DFT results

SiGe (space group P63mc) by GFN1-xTB (tight binding) (remark: without LO-TO splitting) -> highest zone-center phonon 333 cm-1 [expt.: Si0.5Ge0.5 (diamond-type random alloy, Fd-3m): highest zone-centre phonon = 490 cm⁻¹ (film, 300 K, Raman scattering)]
MnAl (space group Pm-3m), (110) in-plane biaxial strain of +1.6%, no out-of-plane cell relaxation by HSE06 (remark: without LO-TO splitting) -> highest zone-center phonon 280 cm-1
RbCl2 (space group C2/m), same cell size and shape as CsCl2 by r2SCAN (remark: without LO-TO splitting) -> highest zone-center phonon 368 cm-1
PtPdAgMg (space group Pmmm) by HSEsol (remark: without LO-TO splitting) -> highest zone-center phonon 256 cm-1
HgSe (space group R3m) by PBEsol (remark: without LO-TO splitting) -> highest zone-center phonon 172 cm-1 [expt.: HgSe (F-43m): highest zone-centre phonon = 133 cm⁻¹ (90 K, Raman scattering)]
Al2SnS (space group I-42d) by PET-OMAD-S (machine-learned potential) (remark: without LO-TO splitting) -> highest zone-center phonon 335 cm-1
ZrSi3C4 (space group P-4m2) by r2SCAN (remark: without LO-TO splitting) -> highest zone-center phonon 851 cm-1
W2NiAl3 (space group R-3m), ε_[0001] = -3%, uniaxial by EAM (force field) (remark: doubtful: it relaxed to a cell whose proportions differ from the given one's by over 8%; without LO-TO splitting) -> highest zone-center phonon 464 cm-1
AlB2-type NbB2 (space group P6/mmm), +0.8% biaxial strain in the (10-10) plane by PBEsol+SOC (remark: without LO-TO splitting) -> highest zone-center phonon 814 cm-1
Cd3HgSeTe3 (space group R3m) by Stillinger-Weber (force field) (remark: without LO-TO splitting) -> highest zone-center phonon 234 cm-1
Cu2MnTiS2Se2 (space group Fmm2) by HSE06 (remark: not the ground state; without LO-TO splitting) -> highest zone-center phonon 403 cm-1
Zn5S2SeTe2 (space group Cm), -1% (001) biaxial strain by r2SCAN (remark: without LO-TO splitting) -> highest zone-center phonon 309 cm-1